- triclinic Li$_{6}$Nb$_{2}$O$_{7}$ (P$\bar{1}$): HSE06 calculated minimum direct band gap 1.45 eV, calculated fundamental gap including spin–orbit effects 1.29 eV
- RbCa3FeTa3O13 (P21): HSE06 calculated minimum direct band gap 2.23 eV
- rhombohedral ordered Hf$_{1.5}$Zr$_{1.5}$W$_{2}$N$_{3}$S$_{4}$Br$_{2}$F (R3): HSE06 calculated minimum direct band gap 2.11 eV
- Ag2Hg2SiSe3S2 (Cc): r2SCAN calculated minimum direct band gap 0.53 eV
- monoclinic NaNbN$_{2}$ (P2/c): HSE06 calculated minimum direct band gap 2.76 eV, calculated fundamental gap including spin–orbit effects 2.33 eV, ρ 4.95 g/cm^3, E$_{compound}$ − E$_{competing}$ phases -126 meV/atom
- chalcopyrite silver gallium diselenide (I$\bar{4}$2d): HSE06 calculated minimum direct band gap 1.40 eV [measured: band gap = 1.8 eV (chalcopyrite, 298 K)]
- tetragonal ZnIn$_{2}$GeN$_{4}$ (I$\bar{4}$): HSE06 calculated minimum direct band gap 1.51 eV, calculated fundamental gap including spin–orbit effects 1.51 eV
- monoclinic MgV$_{2}$O$_{6}$·2H$_{2}$O (C2/m): HSE06 calculated minimum direct band gap 4.40 eV
- rhombohedral LiAsTeO$_{6}$ (R3): HSE06 calculated minimum direct band gap 3.25 eV, calculated fundamental gap including spin–orbit effects 3.21 eV
- BaZrSb2 (I-42d): HSE06+D3 calculated minimum direct band gap 0.22 eV, ρ 5.64 g/cm^3, E$_{compound}$ − E$_{competing}$ phases 488 meV/atom
- KScOF2 (P4/mmm): HSE06 calculated minimum direct band gap 5.61 eV
- rhombohedral barium borate (R$\bar{3}$): HSE06 calculated minimum direct band gap 6.41 eV
- triclinic Sc$_{2}$HfO$_{5}$ (P$\bar{1}$): HSE06 calculated minimum direct band gap 5.80 eV
- monoclinic Cu$_{3}$Mg$_{2}$SbO$_{6}$ (C2/m): HSE06 calculated minimum direct band gap 2.47 eV, calculated fundamental gap including spin–orbit effects 2.46 eV
- rhombohedral boron monoarsenide (R3m): HSE06 calculated minimum direct band gap 3.33 eV, calculated fundamental gap including spin–orbit effects 1.76 eV [measured: BAs (F-43m): smallest direct gap = 4.12 eV (298 K, ellipsometry); BAs (cubic (zinc blende), F-43m): band gap = 1.82 eV (single crystal, 300 K, UV-visible absorption)]
- CaMgCd2S4 (Pc): HSE06 calculated minimum direct band gap 3.30 eV, calculated fundamental gap including spin–orbit effects 3.29 eV, ρ 3.33 g/cm^3, E$_{compound}$ − E$_{competing}$ phases 77 meV/atom
- trigonal Cs$_{2}$K$_{7}$Sb$_{3}$ (P$\bar{3}$m1): HSE06 calculated minimum direct band gap 1.65 eV, calculated fundamental gap including spin–orbit effects 1.48 eV
- tetragonal RbPb$_{2}$IBr$_{4}$ (I4/mcm): HSE06 calculated minimum direct band gap 3.27 eV, calculated fundamental gap including spin–orbit effects 2.71 eV [measured: RbPb2IBr4 (alloy, tetragonal layered, RbPb2Br5 type, I4/mcm): optical gap = 2.94 eV (optical absorption spectroscopy)]
- monoclinic Ca$_{2}$PbZrO$_{6}$ (P2$_{1}$/c): HSE06 calculated minimum direct band gap 2.63 eV, calculated fundamental gap including spin–orbit effects 2.62 eV
- Ag3VO4 (C2/c): HSEsol calculated minimum direct band gap 2.46 eV, ρ 6.38 g/cm^3, E$_{compound}$ − E$_{competing}$ phases -43 meV/atom
- monoclinic mercuric molybdate (C2/c): HSE06 calculated minimum direct band gap 3.84 eV, calculated fundamental gap including spin–orbit effects 3.53 eV
- monoclinic Li$_{3}$Mg$_{2}$Be$_{2}$Al$_{3}$S$_{10}$ (P2$_{1}$): HSE06 calculated minimum direct band gap 5.18 eV
- Sr2ScTaO6 (P21/c): HSE06 calculated minimum direct band gap 5.16 eV
- tetragonal copper(I) orthovanadate (I$\bar{4}$2m): r2SCAN+U calculated minimum direct band gap 0.54 eV [measured: optical gap = 1.17 eV (roughly, at an unstated temperature, by diffuse reflectance, on a powder)]
- orthorhombic cuprous aluminum tetrabromide (Pna2$_{1}$): HSE06 calculated minimum direct band gap 4.07 eV [measured: CuAlBr4 (P-42c): optical gap = 4.39 eV (powder, diffuse reflectance onset)]
- triclinic CaSi$_{2}$B$_{2}$O$_{8}$ (P$\bar{1}$): HSE06 calculated minimum direct band gap 8.40 eV
- monoclinic Sr$_{9}$B$_{8}$O$_{7}$N$_{12}$ (Pm): HSE06 calculated minimum direct band gap 1.68 eV
- trigonal BaZn$_{2}$B$_{3}$As$_{2}$N$_{3}$ (P321): HSE06 calculated minimum direct band gap 1.51 eV, calculated fundamental gap including spin–orbit effects 1.34 eV
- hafnium nickel stannide half-Heusler: r2SCANh calculated minimum direct band gap 1.78 eV, calculated fundamental gap including spin–orbit effects 0.70 eV, ρ 10.60 g/cm^3, E$_{compound}$ − E$_{competing}$ phases -223 meV/atom [measured: band gap = 0.49 eV (roughly, above 200 K, from the activation of conduction, on a single crystal), density = 10.5 g/cm³ (AgAsMg type, powder, X-ray density)]
- trigonal Mg$_{7}$Al$_{2}$W$_{4}$Mo$_{4}$N$_{18}$H$_{2}$ (P$\bar{3}$m1): HSE06 calculated minimum direct band gap 0.77 eV, calculated fundamental gap including spin–orbit effects 0.77 eV
- triclinic NiAlO(AsO$_{4}$) (P$\bar{1}$): r2SCAN+U calculated minimum direct band gap 3.29 eV
- orthorhombic Pb$_{2}$HfO$_{6}$ (Pbcn): HSE06 calculated minimum direct band gap 2.19 eV, calculated fundamental gap including spin–orbit effects 2.20 eV, ρ 9.71 g/cm^3, E$_{compound}$ − E$_{competing}$ phases 23 meV/atom